Computed values

SrNbCN in Pmmn, #59 | r2SCAN | magnetic moment: 0.00 μB/atom
La15RuO16Se4S8 in Pmm2, #25 | r2SCAN | volume: 20.4 Å³/atom
Zr2Co2Ga3Al7 intermetallic in Pma2, #28, (102) slab, non-spin-polarized | r2SCAN | surface energy: 1.46 J/m2
Ga8Ti8O27S in P1, #1 | HSE06 | calculated band gap with spin-orbit coupling: 3.67 eV | density: 4.35 g/cm³ | energy above competing phases: 99 meV/atom
MgIn10Se10S6 in Pnnm, #58 | r²SCAN+rVV10 | density: 5.31 g/cm³ | energy above competing phases: 27 meV/atom | cohesive energy: 3.48 eV/atom
Rb6Al3H4F11 in P-42m | r2SCAN | formation energy: -2.65 eV/atom
Y2C electride in R-3m | r2SCAN | volume: 23.2 Å³/atom [experimental value: volume 22.71 Å³/atom (diffraction)]
yttrium hafnium nitride Y4HfN5 in I4, #79, (001) slab | r2SCAN | surface energy: 1.18 J/m2
BaSiN2(010) surface in Cmce, #64 | r2SCAN | ionization potential: 1.66 eV
KScO2 in R-3m | PBEsol | density: 3.59 g/cm³ [experimental value: density 3.46 g/cm³ (α-NaFeO2 type, powder)]
CoNi2 intermetallic in P63/mmc, #194, (20-21) slab | r2SCAN | work function: 4.82 eV
Ta5Ge3 in I4/mcm, (101) surface | r2SCAN | work function: 4.22 eV
silver cadmium oxide Ag3CdO4 in Pm-3n, #223 | r2SCAN | volume: 13.2 Å³/atom
yttrium zirconium nitride YZr5N8 in I-4, #82, rich: N | r2SCAN | surface energy of the lowest termination of the easiest face at the N-rich limit: 1.44 J/m²
lanthanum palladium selenide La8Pd9Se12 in I-42d, #122, (001) slab | r2SCAN | ionization potential: 4.56 eV
monoclinic lanthanum vanadate, non-spin-polarized | r²SCAN+rVV10 | volume: 13.8 Å³/atom [experimental value: LaVO4 (P21/c): volume 13.91 Å³/atom (diffraction)]
titanium zinc antimonide TiZnSb in P4/nmm, #129 | r2SCAN | volume: 19.4 Å³/atom
Si2(CN2)3 in R-3c, #167 | a calculation of effective masses (r²SCAN on HSE06's structure, without spin-orbit coupling) | distance from the electrons' edge to the other spin's: 0.00 eV | electrons' distance to the next band at their edge: 0.46 eV | holes' least distance to the next band, among the states near their edge: 0.47 eV | hole mass in the lightest direction: 0.76 mₑ | hole mass in the heaviest direction: 1.12 mₑ | distance from the holes' edge to the other spin's: 0.00 eV
BeSi3As2(116) surface in P-4m2, #115 | r2SCAN | surface energy: 1.23 J/m2
Ca2As2O7 (calcium pyroarsenate) in Fd-3m, #227 | r2SCAN | density: 4.79 g/cm³ | energy above competing phases: 202 meV/atom | cohesive energy: 4.78 eV/atom | states at Fermi level: 0.13 per eV per atom
cesium cadmium sulfide Cs4Cd6S9 in P-1, #2, neutral Cd vacancy defect (Vac_Cd), Cd-rich | r2SCAN | formation energy: 2.14 eV
copper phosphide CuP15 in P21/c, #14, (011) slab | r2SCAN | ionization potential: 5.52 eV
Al2GeSe in Pna21, (110) surface | r2SCAN (remark: may be polar) | surface energy: 0.66 J/m2
cobalt aluminum oxide Co3Al2O8 in R-3m, #166 | r2SCAN | shear modulus: 95 GPa | Young's modulus: 248 GPa
Sn2Ge2ClF7 in C2, #5 | r²SCAN+rVV10 | density: 4.32 g/cm³ | cohesive energy: 4.05 eV/atom
zirconium niobium carbide ZrNbC2 in I41/amd, #141 | r2SCAN | formation energy: -0.82 eV/atom
TiTa2Nb2Ni14Te in I4mm, #107 | r2SCAN | density: 10.08 g/cm³ | energy above competing phases: 108 meV/atom | cohesive energy: 5.30 eV/atom | states at Fermi level: 0.46 per eV per atom
lutetium hafnium tantalum nitride LuHf2Ta4N8 in P2/m, #10 | r2SCAN | density: 13.01 g/cm³ | energy above competing phases: 78 meV/atom | cohesive energy: 7.36 eV/atom | states at Fermi level: 0.15 per eV per atom
Ca2Ni7 intermetallic in R-3m, #166 | r2SCAN | formation energy: -0.10 eV/atom
La4ThO5Te3 in P4/nmm | r2SCAN | magnetic moment: 0.00 μB/atom
HfZrN2IBr in P21/m, #11 | HSE06 | calculated least direct gap: 2.83 eV
CsY3Ru8Ge4Si2As2 in P4/mmm | r2SCAN | flatness of the equilibrium shape: 5.09 | formation energy of a 5 nm particle: -0.556 eV per atom